DFT results

| crystal | symmetry | system | method | remark | result | measured |
|---|---|---|---|---|---|---|
| LuScO3 | R3m | - | LAK | - | energy of formation -3.83 eV per atom | - |
| MgTiF₆ (magnesium fluorotitanate) | No. 163 | ε_[0001] = +3%, uniaxial | HSE06 | - | computed smallest direct gap 6.993 eV; energy relative to the unstrained cell 3.326 meV/atom; uniaxial stress, positive in tension 3.150 GPa | - |
| Sr4Cd3Ga | Pmm2 | - | PET-MAD-S 1.6 (machine-learned potential) | - | lowest optical phonon at the zone centre (negative if imaginary) 36.04 cm⁻¹ | - |
| Nb₃Rh | No. 63 | - | r²SCAN+SOC | - | density of states within about 0.2 eV of the Fermi level 0.654 states/eV per atom | - |
| Ti₂TaIr | No. 40 | - | BEEF-vdW | - | energy of formation -0.53 eV per atom | - |
| TlCuCdS2 | P2/c | - | PET-MAD-S 1.6 (machine-learned potential) | without LO-TO splitting | top optical phonon 397 cm⁻¹ | - |
| C₈H₂I₄O₄ | No. 12 | - | r²SCAN+D3(BJ) | - | energy of formation -0.34 eV per atom | - |
| TaRuCoNi | Pmmm | - | HSE06 | doubtful: it includes the strain energy of another functional's geometry | energy of formation -0.31 eV per atom | - |
| HfVCo₂B₆ | No. 12 | - | PBEsol | without LO-TO splitting | top optical phonon 989 cm⁻¹ | - |
| ScInPbCl₆ | No. 149 | - | HSE06+BSE | - | binding energy of the lowest direct exciton 0.846 eV; energy of the lowest bright exciton 3.543 eV; refractive index at 589 nm with excitons 2.113 | - |
| hawleyite (cadmium monosulfide) | - | - | SevenNet-l3i5 (machine-learned potential) | - | volume 26.2 Å³ per atom | volume = 24.81 Å³/atom (diffraction) |
| ScGaBr₆ | No. 225 | - | r2SCAN | - | volume 34.7 Å³ per atom | - |
| Ge₂Bi₂S₂Te₃ | No. 160 | (0001) plane strained biaxially by +1.6% | HSE06 | - | computed smallest direct gap 0.930 eV | - |
| SnCd3Se4 | I4/mmm | on the lattice of SnGe3Se4 | PBEsol | - | density of states within about 0.2 eV of the Fermi level 0.184 states/eV per atom | - |
| IrCo₃CuAl₃ | No. 99 | - | r²SCAN+rVV10 | doubtful: it includes the strain energy of another functional's geometry | energy of formation -0.33 eV per atom | - |
| TiGaBr₆ | No. 148 | - | optB88-vdW | - | volume 27.2 Å³ per atom | - |
| MnCr6Al6 | Immm | - | LDA | - | density of states within about 0.4 eV of the Fermi level 0.887 states/eV per atom; largest spin moment on one atom 3.057 μB | - |
| ZrNb₃WN₅ | No. 44 | - | WC | - | density of states within about 0.2 eV of the Fermi level 0.320 states/eV per atom | - |
| In₈Al₂P₈BiSb | No. 6 | - | vdW-DF2 | - | volume 29.5 Å³ per atom | - |
| RaAs₂O₆ | No. 162 | - | HSE06 | - | mean electron mass 0.40 electron masses | - |
| Hf₂ZrSiC₄ | No. 156 | ordering with P3m1 symmetry, 30% of pairs unlike | r2SCAN | - | computed band gap 1.33 eV | - |
| KAgC2N2 | R-3m | -3% uniaxial strain along [1-100] | PBEsol | - | volume 23.1 Å³ per atom | unstrained KAgC2N2 (P-31c): volume = 23.02 Å³/atom (diffraction) |
| Ga₄NAs₃ | No. 8 | under 5 GPa pressure | MS0 | - | computed band gap 0.00 eV | - |
| RbCl2 | I4/mmm | +3% biaxial strain in the (110) plane | BEEF-vdW | - | computed band gap 2.96 eV | - |